Compound, Symmetry, System, Functional, Remark, Result, measured
Co6Ge3Si3Ti, "P3m1, trigonal", -, GGA-PBEsol, -, magnetization M 0.02 Bohr magnetons per atom, -
(110) rock-salt yttrium bismuthide surface, "Fm-3m, cubic", 6.6 Å thick layer, vdW-DF-cx, -, average DOS within approximately ±0.2 eV of the Fermi level 0.485 states/eV per atom, -
(100) SeTe5 surface, "C2, monoclinic", 17.5 Å thick layer, HSE06@PBE, -, IP 5.28 eV, -
Ag2CoCu2Rh3, "P1, triclinic", -, MACE-MPA-0 (machine-learned potential), -, isotropic shear modulus μ (Hill approximation) 51.54 GPa; E_Hill 138.3 GPa; Γ-point frequency of the computational cell's topmost phonon branch 220.6 1/cm; formation energy referenced to the Cm phases of Co2AgCu and Rh2AgCu -12.57 meV per atom; ν (Hill average) 0.342; longitudinal wave speed c_L in a polycrystal 4.565 km s⁻¹, -
Pt2Si3, "P6_3/mmc, hexagonal", -, MACE-MPA-0 (machine-learned potential), -, V/N 16.0 A^3/atom, -
Ge2SnN4, Pm, -, vdW-DF-cx, -, average electron effective mass 0.19 m₀, -
Ga2InO6Sc, "R3, rhombohedral", -, r²SCAN, -, θ_D from elastic constants 564.3 K, -
AgLi, -, "(110)-oriented film, ca. 11 Å thick, outermost lithium exchanged for manganese", GGA-PBEsol, -, magnetization M 0.84 Bohr magnetons per atom, -
Cs4Sb3AsP2, Cm, -, HSE06@PBE, -, calculated band gap 0.90 eV, -
ordered ZnGe0.5Si0.5N2, "Pc, monoclinic", -, PW91, -, V/N 11.2 A^3/atom, -
AlIn5Sb6, "Pm, monoclinic", "neutral vacancy on the Sb sublattice (VSb) (site 1 of 6), simulation box of 24 atoms", LDA, -, calculated gap between the highest occupied and lowest unoccupied levels 0.000 eV, -
PtSTe, "P-3m1, trigonal", "Sb on the Te site (SbTe), 1 in every 8 substituted", r2SCAN+D3(BJ), -, average DOS within approximately ±0.4 eV of the Fermi level 0.397 states/eV per atom, -
ScCoSn, Fmmm, "(110) surface, 9.1 Å film", SevenNet-0 (machine-learned potential), -, γ_surf 0.96 J m⁻², -
Ca4Cl5F3, "P-43m, cubic", -, LDA, -, average electron effective mass 1.12 m₀, -
(110) B3 aluminum phosphide surface, -, 11.6 Å thick layer, PET-OMat-S (machine-learned potential), -, γ_surf 0.89 J m⁻², -
ordered In0.5Ga0.5P, "Pmn2_1, orthorhombic", -, GGA-PBEsol, -, unit-cell parameter a 3.982 Å; length of lattice vector b 6.942 Å; unit-cell parameter c 6.540 Å; density ρ 4.528 g/cm3; mean NN distance 2.397 Å; minimum distance between any two atoms 2.345 Å, -
In4GaAs2Sb3, R3m, "(11-20) surface, 4.4 Å film", GGA-PBE, -, calculated lowest direct band-gap energy E_dir 1.591 eV, -
ordered GaP0.25As0.75, "I-42m, tetragonal", "neutral vacancy on the P sublattice (VP), simulation box of 32 atoms", PBE+D3, -, calculated largest energy gap near the Fermi level 0.504 eV; calculated gap between the highest occupied and lowest unoccupied levels 0.000 eV, "GaP0.25As0.75 (alloy, F-43m): band gap 1.72 eV (film, photoluminescence)"
Ge3N4, I-43d, -, HSE06@PBE, -, calculated largest energy gap near the Fermi level 2.862 eV; calculated gap between the highest occupied and lowest unoccupied levels 2.862 eV, -
(001) α-PbO2-type germanium dioxide surface, "Pbcn, orthorhombic", 9.7 Å thick layer, GGA-PBEsol, -, E_vac − E_CBM 5.38 eV, -
K5Sb3Sr2, "I4/mmm, tetragonal", -, GGA-PBEsol, -, unit-cell parameter a 5.656 Å; unit-cell parameter c 25.38 Å; density ρ 3.011 g/cm3; mean NN distance 3.508 Å; Sr–neighbour distance averaged over the 4 closest atoms 3.325 Å, -
(11-20) ordered In0.5Ga0.5Sb surface, "P3m1, trigonal", 6.7 Å thick layer, GGA-PBEsol, -, IP 4.92 eV, -
ordered Ge1.5Si1.5N4, "C2, monoclinic", "O on the N site (ON) (site 1 of 4), O doping level: 12.5%", GGA-PBE, doubtful, M_tot per cell 0.396 μ_B; largest local spin magnetic moment μ_spin 0.091 μ_B, -
rock-salt calcium selenide, "Fm-3m, cubic", "neutral Se self-interstitial (Se_i), 32-atom simulation cell, Se-rich chemical potentials", GGA-PBE, doubtful: it includes the strain energy of another functional's geometry, formation energy E_f 3.13 eV, -
nickel bromide, "R-3m, rhombohedral", "2D sheet, 1-layer-thick film", rVV10, -, cleavage energy E_cl 0.29 J m⁻², -
Bi3SbSe2Te4, "Cm, monoclinic", "neutral vacancy on the Se sublattice (VSe) (site 2 of 2), simulation box of 30 atoms", r2SCAN+D4, -, calculated largest energy gap near the Fermi level 0.310 eV; calculated gap between the highest occupied and lowest unoccupied levels 0.310 eV, -
Si4Ta2TiW, "Pmm2, orthorhombic", "neutral vacancy on the Ta sublattice (VTa) (next to 6 Si, 2 Ta and 4 W), relative to the pure elements, supercell of 32 atoms", GGA-PBEsol, -, formation energy E_f 2.33 eV, -
Ba2OS, R-3m, "neutral Ba vacancy, 28-atom cell", GGA-PBEsol, -, mean radial shift ⟨Δr⟩ of the defect's first neighbours (negative if inward) 0.299 Å; maximum host-atom displacement 0.436 Å, -
Ga4Te2SeS, P3m1, "Sn substituting for Ga (site 4 of 4), 1 in 16", LDA, doubtful: it includes the strain energy of another functional's geometry, substitution energy 1.16 eV, -
Si2C, C2221, "(010) surface, 7.3 Å film", r²SCAN, doubtful: it includes the strain energy of another functional's geometry, γ_surf 1.58 J m⁻², -
HfSi6Ta2, -, "(001)-oriented film, ~13 Å thick ({0001} of the parent hexagonal lattice), outermost Si replaced by Pt", GGA-PBEsol, -, average DOS within approximately ±0.2 eV of the Fermi level 0.571 states/eV per atom, -
AlCTiW, "P-3m1, trigonal", -, PET-OMat-S (machine-learned potential), -, elastic stiffness constant C44 118.2 GPa; ν (Hill average) 0.221, -